First-principles data

At the HSE06 level, the (100) facet of MgBaO₂ (P4/nmm) (thickness t = 9.8 Å) shows a calculated band gap of 3.76 eV.
At the HISS+SOC level, CaSnO3 (Pnma) shows a calculated smallest direct gap of 5.261 eV.
At the PET-OMat-S (machine-learned potential) level, Ni₄CoRh₄ (I4/mmm) shows a lowest optical phonon at the zone centre (negative if imaginary) of 122.7 cm⁻¹.
According to PBEsol, Bi₄Au₃AgSr₄ (P4̄3m) (remark: doubtful) has a density of states within about 0.4 eV of the Fermi level of 0.139 states/eV per atom.
At the HSE06 level, V₂Ba₂O₇ (C2/m) shows a calculated smallest direct gap of 5.160 eV. Measurements on V2Ba2O7 (P-1) find a band gap of 3.09 eV (powder, UV-visible absorption edge).
At the N12 level, the (010) facet of AlCuSTe (Cc) (thickness t = 15.9 Å) (remark: doubtful: it includes the strain energy of another functional's geometry) shows a surface energy of 0.29 J/m2.
At the r2SCAN level, the (100) facet of Rh₂Ti₂Y (I4/mmm) (thickness t = 6.3 Å) shows a density of states within about 0.2 eV of the Fermi level of 1.093 states/eV per atom.
According to r2SCAN, Zn₇NbSe₈ (Cm) (near configuration) has a net spin moment of the cell of 5.929 μB.
At the r2SCAN+SOC level, the (112̄0) facet of AuBa₂Si (R3m) (thickness t = 6.7 Å) shows a density of states within about 0.2 eV of the Fermi level of 0.527 states/eV per atom.
According to HSE06, Sn₅Zn₂MgO₈ (Pmm2) (remark: doubtful: it includes the strain energy of another functional's geometry) has an energy of mixing from Mg3Sn5O8 and Zn3Sn5O8 in the P4mm structure of -1.282 meV/atom.
According to r2SCAN, AlSc₃O (Pmmm) has a calculated band gap of 0.00 eV.
According to HSE06, the (110) facet of AlWTi₂ (Fm3̄m) (thickness t = 11.1 Å) has a work function of 4.62 eV.